First-principles data

- NbFe3Co4 in Im-3m: PBE maximum local magnetic moment 2.76 Bohr magnetons, net magnetization 1.62 T, magnitude of the spin polarisation of the Fermi-level density of states 67 %, FM stabilisation energy against the most favourable competing order 116 meV per magnetic atom
- orthorhombic WHI2 in No. 44: r2SCAN+U+rVV10 maximum local magnetic moment 1.01 Bohr magnetons, net magnetization 0.00 T, FM stabilisation energy against the most favourable competing order -413 meV per magnetic atom
- 4H-barium ruthenium trioxide in No. 194: PBE maximum local magnetic moment 0.63 Bohr magnetons, net magnetization 0.00 T, magnitude of the spin polarisation of the Fermi-level density of states 0.0 %, FM stabilisation energy against the most favourable competing order -11.4 meV per magnetic atom; vs measured: BaRuO3 (3C cubic perovskite, Pm-3m): saturation moment per atom = 0.16 μB
- orthorhombic YbOs2Si in No. 63: r2SCAN maximum local magnetic moment 0.28 Bohr magnetons, net magnetization 0.00 T, magnitude of the spin polarisation of the Fermi-level density of states 0.0 %, FM stabilisation energy against the most favourable competing order -1 meV per magnetic atom
- tetragonal Fe2Co4GaSi in No. 123: r2SCAN maximum local magnetic moment 3.04 Bohr magnetons, net magnetization 1.44 T, magnitude of the spin polarisation of the Fermi-level density of states 100 %, FM stabilisation energy against the most favourable competing order 267 meV per magnetic atom
- rhombohedral TiVMo2O6 in No. 146: r2SCAN maximum local magnetic moment 1.78 Bohr magnetons, net magnetization 0.00 T, FM stabilisation energy against the most favourable competing order -268 meV per magnetic atom
- trigonal Cr2CCl2 in No. 164: r2SCAN+rVV10 maximum local magnetic moment 2.37 Bohr magnetons, net magnetization 0.00 T, FM stabilisation energy against the most favourable competing order -377.6 meV per magnetic atom
- antiperovskite Fe3PtN: r2SCAN+rVV10 maximum local magnetic moment 2.64 Bohr magnetons, net magnetization 1.80 T, magnitude of the spin polarisation of the Fermi-level density of states 71 %, FM stabilisation energy against the most favourable competing order 99 meV per magnetic atom; vs measured: saturation moment per atom = 1.55 μB
- monoclinic MnFe2S4 in No. 7: HSE06 maximum local magnetic moment 4.31 Bohr magnetons, net magnetization 0.00 T, FM stabilisation energy against the most favourable competing order -318 meV per magnetic atom
- tetragonal KLaCoO4 in No. 129: r2SCAN+U (remark: the magnetic order is undecided) maximum local magnetic moment 2.29 Bohr magnetons, net magnetization 0.00 T, magnitude of the spin polarisation of the Fermi-level density of states 0.0 %, FM stabilisation energy against the most favourable competing order -1 meV per magnetic atom
- monoclinic KFe2TcS4 in No. 8: r2SCAN+rVV10 (remark: the magnetic order is undecided) maximum local magnetic moment 2.69 Bohr magnetons, net magnetization 0.00 T
- orthorhombic U3Si2B4 in No. 65: r2SCAN maximum local magnetic moment 1.35 Bohr magnetons, net magnetization 0.00 T, magnitude of the spin polarisation of the Fermi-level density of states 0.0 %, FM stabilisation energy against the most favourable competing order -9.3 meV per magnetic atom
- hexagonal Lu2Fe3Si in No. 194: PBE maximum local magnetic moment 1.82 Bohr magnetons, net magnetization 0.00 T, magnitude of the spin polarisation of the Fermi-level density of states 0.0 %, FM stabilisation energy against the most favourable competing order -26 meV per magnetic atom
- CuMnTeI in I212121: r2SCAN maximum local magnetic moment 4.33 Bohr magnetons, net magnetization 0.00 T, FM stabilisation energy against the most favourable competing order -57 meV per magnetic atom
- Co3Mo2Br12 in P31m: r2SCAN+U+rVV10 maximum local magnetic moment 2.67 Bohr magnetons, net magnetization 0.23 T, FM stabilisation energy against the most favourable competing order -4 meV per magnetic atom
- tetragonal FeTi3N3 in No. 123: r2SCAN (remark: the magnetic order is undecided) maximum local magnetic moment 1.67 Bohr magnetons, net magnetization 0.18 T, magnitude of the spin polarisation of the Fermi-level density of states 18 %, FM stabilisation energy against the most favourable competing order 3 meV per magnetic atom